First-principles data

Compound	Space group	Case	Functional	Remark	Result	experimental value
Ga5Al2N7	Imm2	Imm2 order with 29% unlike pairs	PBEsol	-	volume 11.1 Å³/atom	-
CaMg5GaSn	C2/c	-	HSE06	-	density of states within about 0.4 eV of the Fermi level 0.298 states/eV per atom	-
Ba2SrWO6	No. 12	+2.25% biaxial strain parallel to (010), zero out-of-plane strain	PET-OMAD-S (machine-learned potential)	-	energy relative to the unstrained cell 11.66 meV/atom; mean in-plane stress, positive in tension 4.966 GPa	-
AcLaTl2Te3Se	No. 12	+1% biaxial strain parallel to (001), zero out-of-plane strain	PBEsol	-	hole mass (harmonic mean over directions) 0.279 m_e; energy relative to the unstrained cell 1.536 meV/atom; mean in-plane stress, positive in tension 0.669 GPa	-
Pb4SbAsBr2	No. 119	-	PET-OMat-S (machine-learned potential)	-	energy of formation -0.36 eV/atom	-
Al2SeS	P21/m	-	MS-PBEl	doubtful: it includes the strain energy of another functional's geometry	energy of formation -0.82 eV/atom	-
TaW7	Cmmm	-	EAM (force field)	without LO-TO splitting	top optical phonon 229 cm-1	-
TiWCo9Cu	R3m	-	r2SCAN	doubtful	net moment 0.86 μB/atom	-
TmMn2Sn2	No. 139	in the TmMn2Ge2 lattice	PBEsol+U+SOC	-	net moment 1.03 μB/atom	-
LaCoSb2	No. 129	-	PBEsol	-	density of states within about 0.2 eV of the Fermi level 0.595 states/eV per atom; spin polarisation near the Fermi level 13.07 %; largest spin moment on one atom 0.805 μB; magnetocrystalline anisotropy (positive for an easy axis) 0.003 meV/atom; magnetocrystalline anisotropy per volume (positive for an easy axis) 0.023 MJ/m³; orbital moment of the most magnetic element 0.065 μB	-
KBiF6	R-3	-	r2SCAN	-	volume 15.3 Å³/atom	KBiF6 (P-4c2): volume 17.33 Å³/atom (diffraction)
Nb4Mn4Ni4Tl3Ga	No. 215	-	HSE06	not the ground state	calculated band gap 0.00 eV	-
InGa2BP4	No. 160	-	PET-OMat-S (machine-learned potential)	-	volume 19.8 Å³/atom	-
α-tungsten monoboride	-	-	AM05	-	volume 10.2 Å³/atom	volume 10.27 Å³/atom (diffraction)
Ca2PdAu3In2	No. 156	-	PBEsol	-	bulk modulus 83 GPa	-
Sr2Cu3O5	Cmmm	-0.8% uniaxial strain along [100]	r2SCAN	-	longest distance from Cu to its first shell of neighbours 1.978 Å; mean transverse strain 0.263 %	-